Computed values

* NdPO4 [P21/c]: PBE+D3 elastic constant C33 189 GPa, elastic constant C44 54.6 GPa, elastic constant C66 51.3 GPa
* tetragonal tungsten silicide [I4/mmm, No. 139]: RPBE elastic constant C33 518 GPa, elastic constant C44 195 GPa, elastic constant C66 194 GPa; vs lab value: C33 552.3 GPa, C44 211.6 GPa, C66 217.5 GPa
* orthorhombic samarium monoaluminate: vdW-DF-cx elastic constant C33 386 GPa, elastic constant C44 142 GPa, elastic constant C66 143 GPa
* rutile (titanium(IV) oxide): rVV10 elastic constant C33 466 GPa, elastic constant C44 115 GPa, elastic constant C66 215 GPa; vs lab value: C33 484 GPa (rutile, single crystal, 293 K), C44 120 GPa (rutile, single crystal), C66 190.2 GPa (single crystal, 300 K)
* magnesium aluminium oxide spinel: HSE06 hybrid DFT elastic constant C33 284 GPa, elastic constant C44 154 GPa, elastic constant C66 154 GPa; vs lab value: C44 154.8 GPa (spinel, single crystal, 298 K, adiabatic, synthetic crystal, ultrasonic pulse-echo-overlap)
* smithsonite (zinc(II) carbonate): revTPSS elastic constant C33 150 GPa, elastic constant C44 43.4 GPa, elastic constant C66 70.5 GPa
* Tb3Fe5O12 [Ia-3d]: r2SCAN meta-GGA elastic constant C33 272 GPa, elastic constant C44 75.0 GPa, elastic constant C66 75.0 GPa
* Be2C [Fm-3m]: revPBE+D3 elastic constant C33 622 GPa, elastic constant C44 247 GPa, elastic constant C66 247 GPa
* cubic BaB6 (barium boride) [Pm-3m, No. 221]: HSEsol elastic constant C33 416 GPa, elastic constant C44 115 GPa, elastic constant C66 115 GPa
* aragonite-type strontium carbonate: HSE06 hybrid DFT elastic constant C33 104 GPa, elastic constant C44 35.5 GPa, elastic constant C66 25.3 GPa
* Nb2CAs MAX phase [P63/mmc, No. 194]: r2SCAN meta-GGA elastic constant C33 374 GPa, elastic constant C44 171 GPa, elastic constant C66 115 GPa
* γ-titanium monoaluminide [P4/mmm, No. 123]: revPBE elastic constant C33 166 GPa, elastic constant C44 108 GPa, elastic constant C66 41.6 GPa
* olivine dimagnesium silicate: vdW-DF-cx elastic constant C33 308 GPa, elastic constant C44 77.4 GPa, elastic constant C66 65.2 GPa
* orthorhombic beryllium silicon nitride [Pna21, No. 33]: optB86b-vdW elastic constant C33 515 GPa, elastic constant C44 155 GPa, elastic constant C66 182 GPa
* cubic boron monophosphide: BEEF-vdW elastic constant C33 342 GPa, elastic constant C44 187 GPa, elastic constant C66 187 GPa; vs lab value: C44 160 GPa (zincblende, 298 K, Brillouin scattering)
* NaCl-type terbium(III) nitride: RPBE elastic constant C33 297 GPa, elastic constant C44 116 GPa, elastic constant C66 116 GPa
* orthorhombic BaMnF4 (barium manganese tetrafluoride) [Cmc21, No. 36]: revPBE+D3 elastic constant C33 64.7 GPa, elastic constant C44 14.3 GPa, elastic constant C66 19.4 GPa
* NaClO3 [P213]: revPBE elastic constant C33 29.9 GPa, elastic constant C44 9.4 GPa, elastic constant C66 9.4 GPa; vs lab value: C44 12 GPa (single crystal, diffuse X-ray scattering)
* B2 thallium monobromide: AM05 elastic constant C33 38.2 GPa, elastic constant C44 7.2 GPa, elastic constant C66 7.2 GPa; vs lab value: C44 7.57 GPa (cubic, single crystal, 298 K)
* rock salt strontium monoxide [Fm-3m, No. 225]: PBE+D3 elastic constant C33 178 GPa, elastic constant C44 53.8 GPa, elastic constant C66 53.8 GPa; vs lab value: C44 55.6 GPa (298 K)
* brucite (MDH): B3LYP elastic constant C33 25.0 GPa, elastic constant C44 15.8 GPa, elastic constant C66 55.2 GPa; vs lab value: C33 46.3 GPa (brucite, trigonal, single crystal, 300 K, Brillouin scattering), C44 21.7 GPa (brucite, trigonal, single crystal, 300 K, Brillouin scattering)
* AlB2-type tantalum diboride [P6/mmm, No. 191]: vdW-DF2 elastic constant C33 304 GPa, elastic constant C44 168 GPa, elastic constant C66 209 GPa
* antifluorite diberyllium boride [Fm-3m, No. 225]: MS2 elastic constant C33 245 GPa, elastic constant C44 133 GPa, elastic constant C66 133 GPa
* filled skutterudite CeFe4P12 [Im-3, No. 204]: AM05 elastic constant C33 395 GPa, elastic constant C44 137 GPa, elastic constant C66 137 GPa
* α-lithium iridate [C2/m, No. 12]: r2SCANh elastic constant C33 199 GPa, elastic constant C44 55.4 GPa, elastic constant C66 103 GPa
* orthorhombic BaZnF4 (barium zinc fluoride) [Cmc21, No. 36]: AM05 elastic constant C33 77.4 GPa, elastic constant C44 16.2 GPa, elastic constant C66 26.7 GPa
* fluorite-type plumbous fluoride: revPBE+D3 elastic constant C33 99.0 GPa, elastic constant C44 19.6 GPa, elastic constant C66 19.6 GPa; vs lab value: C44 24.52 GPa (cubic, single crystal)
* chalcopyrite copper aluminium disulphide: vdW-DF-cx elastic constant C33 119 GPa, elastic constant C44 47.6 GPa, elastic constant C66 47.0 GPa
* sperrylite (platinum diarsenide): HSE06 hybrid DFT elastic constant C33 350 GPa, elastic constant C44 84.6 GPa, elastic constant C66 84.6 GPa
* gadolinium orthoaluminate perovskite: vdW-DF2 elastic constant C33 336 GPa, elastic constant C44 127 GPa, elastic constant C66 141 GPa
* spinel tritin tetranitride: rVV10 elastic constant C33 228 GPa, elastic constant C44 119 GPa, elastic constant C66 119 GPa
* K2SO4 [Pnma]: r2SCAN0 elastic constant C33 62.0 GPa, elastic constant C44 13.6 GPa, elastic constant C66 20.9 GPa